Simulation summary

PBEsol gives orthorhombic Fe7Pd [Pmmm] a mean atomic volume of 12 Å3/atom.
GFN1-xTB (tight binding) gives orthorhombic ordered Sn0.3Ge0.4Si0.3 [Imm2] ((001) in-plane biaxial strain of +1.5%) a mean atomic volume of 26 Å3/atom.
MACE-MPA-0 (machine-learned potential) gives Nd2InNO3 [I4mm] a mean atomic volume of 16 Å3/atom.
SevenNet-l3i5 (machine-learned potential) predicts that tetragonal CdF4Sr [I41/a] has a mean atomic volume of 16 Å3/atom.
PBEsol predicts that CaSbNO2 [I4/mcm] has a mean atomic volume of 12 Å3/atom.
HSE06 predicts that rhombohedral O12WY6 [R-3] (uniaxial strain ε = -1% along [0001]) has a mean atomic volume of 13 Å3/atom. Measurements on unstrained O12WY6 (R-3) find a volume of 13.48 Å³/atom (diffraction).
r2SCAN+D3(BJ) gives triclinic C6H22Br4N2Sn [P-1] a mean atomic volume of 11 Å3/atom.
r2SCAN gives orthorhombic Ag2BaSe2SnTe2 [Fmm2] a mean atomic volume of 31 Å3/atom.
r2SCAN gives orthorhombic Mo5NbW3 [Imm2] a mean atomic volume of 16 Å3/atom.
rVV10 gives C14H4S12 [P-1] (at 2 GPa) a mean atomic volume of 14 Å3/atom. In the lab, C14H4S12 (P-1) at ambient pressure shows a volume of 15.67 Å³/atom (292 K, diffraction).
MACE-MPA-0 (machine-learned potential) predicts that trigonal F6InMnV [P312] (uniaxial strain ε = -2.4% along [11-20]) has a mean atomic volume of 18 Å3/atom.
SevenNet-0 (machine-learned potential) gives orthorhombic CuGeP2 [Ama2] a mean atomic volume of 19 Å3/atom.
PBEsol predicts that orthorhombic Al2BIn3Sb6 [Pmm2] has a mean atomic volume of 30 Å3/atom.
WC predicts that tetragonal O3Y4 [I4/mmm] has a mean atomic volume of 16 Å3/atom.
BEEF-vdW predicts that tetragonal HfMoSi4Zr4 [P4/m] has a mean atomic volume of 18 Å3/atom.
r2SCAN predicts that orthorhombic In2Ir2MgNiZr3 [Amm2] has a mean atomic volume of 18 Å3/atom.